r2SCAN+rVV10 gives tantalum nickel osmium selenide (Ta₂NiOsSe) in P4/nmm a V/N of 16 Å³ per atom. r²SCAN gives Sr2CrVN5 in Cc a V/N of 15 Å³ per atom. r²SCAN gives ScCoAl4Si in P4/mmm a V/N of 15 Å³ per atom. r2SCAN+D4 predicts that LiOH·2H2O in P1 has a V/N of 7 Å³ per atom. r²SCAN predicts that LiLuTi2O6 in R3 has a V/N of 11 Å³ per atom. r²SCAN gives titanium arsenide (Ti₅As₃) in P6₃/mcm a V/N of 16 Å³ per atom. LAK gives KMg2Zn2P3 in R-3m a V/N of 22 Å³ per atom. r²SCAN gives intermetallic Ho₅In₃ in I4/m a V/N of 28 Å³ per atom. r2SCAN+U predicts that MnFeSiO4 in Cmc21 has a V/N of 11 Å³ per atom. r²SCAN predicts that NiMnCl4 in Fdd2 has a V/N of 21 Å³ per atom. r2SCAN+U+rVV10 gives WTe2Cl6 in P-1 a V/N of 28 Å³ per atom. As measured, WTe2Cl6 (P-1) has a volume of 28.14 Å³/atom (diffraction). r2SCAN+U predicts that Ni₂BaTeO₈ in C2/m (NM calculation) has a V/N of 14 Å³ per atom. r2SCAN+rVV10 gives CrB₂O₄F₂ in Cm a V/N of 8 Å³ per atom. r²SCAN gives scandium magnesium hydride (ScMg₂H₇) in I4/mmm a V/N of 8 Å³ per atom. r²SCAN predicts that ordered K₀.₅Na₀.₅AuS₂ in P4/m has a V/N of 23 Å³ per atom. GGA-PBE gives Mo₆LaSe₆S₂ in R3̄ a V/N of 21 Å³ per atom. r²SCAN predicts that intermetallic Yb₅Pt₃ in P6₃/mcm has a V/N of 24 Å³ per atom. r²SCAN predicts that intermetallic Ca₃Sn₂ in P4/mbm has a V/N of 32 Å³ per atom. r²SCAN predicts that cryolite-type ScNa₃Cl₆ has a V/N of 24 Å³ per atom. r²SCAN gives Mn3Ir5P in P4/nmm a V/N of 14 Å³ per atom. r²SCAN gives tantalum tungsten boride (Ta₂WB₂) in P4/mbm a V/N of 12 Å³ per atom. r²SCAN gives TlBiO2 in P21/m a V/N of 21 Å³ per atom. HSEsol gives LaInSe2 in Fm-3m a V/N of 25 Å³ per atom. r²SCAN gives nickel manganese sulfide (NiMnS₂) in R3̄m a V/N of 15 Å³ per atom.